With r2SCAN+rVV10, we obtain for 2H delafossite AgAlO$_2$ (+1.12% [11-20]/[0001] shear strain) a theoretical band gap of 1.89 eV. As measured, unstrained AgAlO2 (orthorhombic β, Pna21) has a band gap of 2.95 eV. Calculations on BaSrWMoO$_8$ [No. 82] with r2SCANh yield an average volume per atom of 15.7 Å^3/atom. Calculations on Rb$_2$KAt$_3$ [No. 164] with hybrid DFT (HSE06) yield a theoretical direct band gap of 3.879 eV. With DFT (LDA), we obtain for MgCN$_2$ [No. 166] an average volume per atom of 10.4 Å^3/atom. Calculations on MnAl [No. 221] with DFT (PBEsol) (remark: without LO-TO splitting) yield a maximum zone-center phonon frequency (no LO-TO splitting) of 347 cm⁻¹. With PET-MAD-S 1.6+D3(BJ) (machine-learned potential), we obtain for Rb$_2$PdCl$_3$Br [No. 38] a formation energy per atom of -1.64 eV/atom. With r2SCAN+D3(BJ), we obtain for Cs2NaAlCl6 [Fm-3m] (remark: without LO-TO splitting) a maximum zone-center phonon frequency (no LO-TO splitting) of 333 cm⁻¹. Calculations on Ba2RuCuN [P4/mmm] with HSEsol (remark: without LO-TO splitting) yield a maximum zone-center phonon frequency (no LO-TO splitting) of 720 cm⁻¹. With r2SCAN+D3(BJ), we obtain for 3R-WS2 [R3m] (+1.5% shear strain between [1-100] and [11-20]) a lowest zone-center optical phonon frequency (negative if imaginary) of 298.4 cm⁻¹, a lattice thermal conductivity at 300 K, averaged over x, y and z of 134.5 W/(m·K), a 300 K lattice thermal conductivity (LTC) transverse to the c axis of 200.0 W/(m·K) and a κ$_l$,avg (300 K, no isotope scattering) of 184.0 W/(m·K). As measured, unstrained WS2 (P63/mmc) has a thermal conductivity of 53 W/(m K) (bilayer) and a thermal conductivity of 124 W/(m K) (in the basal plane, 295 K). Calculations on KMg2Cd2P3 [R-3m] with r2SCAN+rVV10 yield an average volume per atom of 23.4 Å^3/atom. Calculations on cubic InN (ε$_{biax}$ = +0.8% in the (001) plane) with PET-OMat-S+D3(BJ) (machine-learned potential) yield an average volume per atom of 15.9 Å^3/atom. Experiment gives unstrained InN (P63mc) a volume of 15.39 Å³/atom (diffraction). Calculations on VTiCN [P4/nmm] with PBEsol+DMFT yield a largest persistent d-electron local moment in the paramagnet of 0.180 μB, a maximum instantaneous local moment of a d shell of 1.743 μB and a m*/m$_{band}$ of 1.197.